[r²SCAN+rVV10] ordered Ba₀.₅Sr₀.₅S (R3m): volume = 30 Å³/atom
[r²SCAN+U] FeSc₂VO₆ (P1): volume = 11 Å³/atom
[r2SCAN meta-GGA] HfZr₄Rh (C2/m): volume = 21 Å³/atom
[r2SCAN meta-GGA] CuNb2O6 (C2): volume = 11 Å³/atom; vs experiment: CuNb2O6 (Pbcn): volume 11.26 Å³/atom (diffraction)